First-principles data

We ran r2SCAN+rVV10 on RhCo [#187] and found that its electronic DOS g(E_F) is 0.743 states/eV per atom, its Fermi velocity averaged over the Fermi surface is 4.685 10⁵ m/s, its spin polarization around the Fermi energy is -50.68 % and its highest spin moment of any atom is 2.163 Bohr magnetons.
When FeNbSe₄ [#8] (+0.5% equibiaxial strain in (100)) is calculated with PBE+D3(BJ), the electronic DOS g(E_F) is 0.317 states/eV per atom, the energy difference ΔE with respect to the unstrained lattice is 0.504 meV per atom and the average in-plane stress (σ_xx + σ_yy)/2 (tensile > 0) is 0.831 GPa.
We ran PBEsol on Mo2IrCu [Pmm2] (at 2 GPa) and found that its electronic DOS g(E_F) is 0.689 states/eV per atom and its Fermi velocity averaged over the Fermi surface is 3.999 10⁵ m/s.
We ran BLYP on Pt (ε_biax = +2.4% in the (111) plane, all other strains zero) and found that its electronic DOS g(E_F) is 2.401 states/eV per atom, its Fermi velocity averaged over the Fermi surface is 3.348 10⁵ m/s, its energy difference ΔE with respect to the unstrained lattice is 24.00 meV per atom and its average in-plane stress (σ_xx + σ_yy)/2 (tensile > 0) is 8.328 GPa.
We ran PBE on NiPtCu₆ [#225] and found that its electronic DOS g(E_F) is 0.510 states/eV per atom, its G_H is 52.38 GPa, its Young's modulus (Voigt–Reuss–Hill average) is 141.8 GPa, its C11 is 197.6 GPa, its C12 is 143.5 GPa and its C44 is 81.34 GPa.
We ran PBEsol on LaAgO₂ [#187] (-4.5% equibiaxial strain in (0001)) and found that its electronic DOS g(E_F) is 0.025 states/eV per atom, its energy difference ΔE with respect to the unstrained lattice is 48.50 meV per atom and its average in-plane stress (σ_xx + σ_yy)/2 (tensile > 0) is -11.00 GPa.
When HgPb₂Sn [#8] (pressure: 6 GPa) is calculated with PBEsol, the electronic DOS g(E_F) is 0.456 states/eV per atom and the Fermi velocity averaged over the Fermi surface is 11.13 10⁵ m/s.
Experimentally, unstrained CoFe (Pm-3m) has an ordered moment of 2.9 μB (for Fe, ordered alloy, neutron diffraction and magnetometer). When CoFe [Cmm2] (+3% biaxial strain in the (010) plane) is calculated with WC, the electronic DOS g(E_F) is 1.030 states/eV per atom, the spin polarization around the Fermi energy is -62.80 % and the highest spin moment of any atom is 2.595 Bohr magnetons.
We ran r2SCAN on TaMnNiAl [F-43m] and found that its electronic DOS g(E_F) is 0.745 states/eV per atom and its Fermi velocity averaged over the Fermi surface is 3.013 10⁵ m/s.
When Pb2TaTiO6 [Fm-3m] is calculated with PBEsol, the electronic DOS g(E_F) is 0.275 states/eV per atom.
We ran r2SCAN on BaPbO₂S [#123] (pressure: 10 GPa) and found that its electronic DOS g(E_F) is 0.209 states/eV per atom.
We ran RPBE on Ge [#225] and found that its electronic DOS g(E_F) is 0.474 states/eV per atom and its Fermi velocity averaged over the Fermi surface is 15.47 10⁵ m/s.
We ran LDA on PtNi₃GeSi₃ [#6] and found that its electronic DOS g(E_F) is 0.317 states/eV per atom.
We ran r2SCAN on InGaAsSb [#160] (+3% equibiaxial strain in (10-10)) and found that its electronic DOS g(E_F) is 0.066 states/eV per atom, its energy difference ΔE with respect to the unstrained lattice is 15.64 meV per atom and its average in-plane stress (σ_xx + σ_yy)/2 (tensile > 0) is 2.784 GPa.
We ran PBE on Ni₆CSn₂ [#189] and found that its electronic DOS g(E_F) is 0.338 states/eV per atom, its G_H is 34.12 GPa, its Young's modulus (Voigt–Reuss–Hill average) is 95.34 GPa, its C11 is 179.5 GPa, its C12 is 147.3 GPa and its C13 is 134.4 GPa.
We ran TPSS on PbSiGe2 [P3m1] (at 4.5 GPa) and found that its electronic DOS g(E_F) is 0.208 states/eV per atom and its Fermi velocity averaged over the Fermi surface is 4.652 10⁵ m/s.
When NiAs-type PtSn [P63/mmc] (+2% uniaxial strain along [11-20], other dimensions held) is calculated with r2SCAN, the electronic DOS g(E_F) is 0.369 states/eV per atom and the Fermi velocity averaged over the Fermi surface is 9.944 10⁵ m/s.
As measured, Ni (Fm-3m) has a shear modulus of 80 GPa, a Young's modulus of 207 GPa (bulk) and a C11 of 246.5 GPa (single crystal, 293 K, adiabatic). We ran optB86b-vdW on Ni and found that its electronic DOS g(E_F) is 1.717 states/eV per atom, its Fermi velocity averaged over the Fermi surface is 2.794 10⁵ m/s, its spin polarization around the Fermi energy is -81.01 %, its G_H is 97.41 GPa, its Young's modulus (Voigt–Reuss–Hill average) is 253.4 GPa and its C11 is 292.1 GPa.
We ran r2SCAN on ordered Zr₀.₅Ti₀.₅Si₂ [#38] (uniaxial strain ε = +1% along [010]) and found that its electronic DOS g(E_F) is 0.190 states/eV per atom.
We ran optB86b-vdW on TaC [#194] (pressure: 10 GPa) and found that its electronic DOS g(E_F) is 0.315 states/eV per atom and its Fermi velocity averaged over the Fermi surface is 6.325 10⁵ m/s.
We ran PBEsol on AuAgHg₂ [#25] (ε_biax = -2.25% in the (001) plane, all other strains zero) and found that its electronic DOS g(E_F) is 0.316 states/eV per atom and its average in-plane stress (σ_xx + σ_yy)/2 (tensile > 0) is -6.160 GPa.
When Rh (Fm-3m) is measured, the shear modulus is 150 GPa (298 K), the Young's modulus is 379 GPa (fcc, 293 K), the C11 is 413 GPa (fcc, 300 K) and the C12 is 193.5 GPa (single crystal, 300 K). When Rh [Fm-3m] is calculated with optB88-vdW, the electronic DOS g(E_F) is 1.351 states/eV per atom, the Fermi velocity averaged over the Fermi surface is 5.976 10⁵ m/s, the G_H is 151.6 GPa, the Young's modulus (Voigt–Reuss–Hill average) is 380.8 GPa, the C11 is 414.3 GPa and the C12 is 183.4 GPa.
We ran LDA on tetragonal BaNi₂As₂ and found that its electronic DOS g(E_F) is 0.772 states/eV per atom.
We ran PBE on Ga2NP [P3m1] (+3% biaxial strain in the (0001) plane) and found that its electronic DOS g(E_F) is 0.082 states/eV per atom, its energy difference ΔE with respect to the unstrained lattice is 17.85 meV per atom and its average in-plane stress (σ_xx + σ_yy)/2 (tensile > 0) is 5.697 GPa.
When Sn₄CuAu₃ [#164] is calculated with PW91, the electronic DOS g(E_F) is 0.345 states/eV per atom.
We ran PBE on V₃Cu₃Sn₂ [#187] and found that its electronic DOS g(E_F) is 0.791 states/eV per atom.
When GeSb [#225] (ε_biax = +3% in the (001) plane, all other strains zero) is calculated with PBE (remark: doubtful), the electronic DOS g(E_F) is 0.568 states/eV per atom.
When CSi3 [P-4m2] (at 9 GPa) is calculated with PBE, the electronic DOS g(E_F) is 0.151 states/eV per atom and the Fermi velocity averaged over the Fermi surface is 3.672 10⁵ m/s.
We ran r2SCAN on Bi2ScTiO6 [I4/m] (remark: doubtful: a missing or small moment may come from starting with too little spin, or none) and found that its electronic DOS g(E_F) is 0.333 states/eV per atom.
When fcc Ru is calculated with LDA, the electronic DOS g(E_F) is 1.050 states/eV per atom and the Fermi velocity averaged over the Fermi surface is 6.943 10⁵ m/s.
When PdCu₃ [#221] (at the lattice parameters of AuCu₃) is calculated with LDA+SOC (remark: doubtful), the electronic DOS g(E_F) is 0.433 states/eV per atom and the Fermi velocity averaged over the Fermi surface is 6.322 10⁵ m/s.
When B1 ZrN is calculated with PW91, the electronic DOS g(E_F) is 0.338 states/eV per atom and the Fermi velocity averaged over the Fermi surface is 10.23 10⁵ m/s.